According to HSE06, SnRbBr2F in Cm, monoclinic has an average volume per atom of 35.2 Å^3/atom.

According to r²SCAN+rVV10, HfS3 in P63/mmc, hexagonal has an average volume per atom of 21.9 Å^3/atom.

At the r²SCAN+U level, Mg4V5O9 in C2/m shows an average volume per atom of 9.8 Å^3/atom.

As measured, CrO3 (Ama2) has a volume of 14.71 Å³/atom (diffraction). According to r²SCAN+U+rVV10, CrO3 in P-1, triclinic has an average volume per atom of 12.3 Å^3/atom.

At the PBE level, FeLuH3 in Cmcm, orthorhombic shows an average volume per atom of 8.7 Å^3/atom.

At the r2SCAN level, RbNb2MoRe3Te6 in Pm shows an average volume per atom of 30.4 Å^3/atom.

At the r²SCAN+rVV10 level, PtIBr in P-1, triclinic shows an average volume per atom of 30.7 Å^3/atom.

At the r²SCAN+U level, CoVF8 in P21 shows an average volume per atom of 13.6 Å^3/atom.